Calculated properties

Tersoff (force field) run on wurtzite gallium monoarsenide (space group P6_3mc), uniaxially strained by +3.6% along [11-20] (remark: without LO-TO splitting) finished: highest zone-center phonon = 343 cm-1 [observed: GaAs (P63mc): highest zone-centre phonon 267 cm⁻¹ (nanostructure, Raman scattering at room temperature)]
DFT (r2SCAN) run on fluorite calcium difluoride, +6.75% [001]/[110] shear strain (remark: without LO-TO splitting) finished: highest zone-center phonon = 336 cm-1 [observed: unstrained CaF2 (fluorite, Fm-3m): highest zone-centre phonon 323 cm⁻¹ (single crystal, 300 K, Raman spectroscopy)]
PET-OMAD-S (machine-learned potential) run on Be2RuPt (space group P4/mmm), +1.2% shear strain between [100] and [001] (remark: without LO-TO splitting) finished: highest zone-center phonon = 501 cm-1
DFT-PBEsol run on Ga2TeSe, two-dimensional (2D) nanosheet, +2% uniaxial strain along the shortest lattice vector (remark: without LO-TO splitting) finished: highest zone-center phonon = 294 cm-1
DFT-PBEsol run on w-boron nitride, +3% uniaxial deformation along [11-20], cell otherwise fixed (remark: without LO-TO splitting) finished: highest zone-center phonon = 1099 cm-1 [observed: unstrained BN (hexagonal, P63/mmc): highest zone-centre phonon 1370 cm⁻¹ (Lorentz oscillator parameters from literature infrared data)]
DFT-PBEsol run on Y-Sn compound YSn3 (space group Fm-3m) (remark: without LO-TO splitting) finished: highest zone-center phonon = 108 cm-1
DFT-PBE run on InBPSb (space group Pmm2) (remark: without LO-TO splitting) finished: highest zone-center phonon = 737 cm-1
SevenNet-0 (machine-learned potential) run on NbSiC2 (space group P6_3mc) (remark: without LO-TO splitting) finished: highest zone-center phonon = 790 cm-1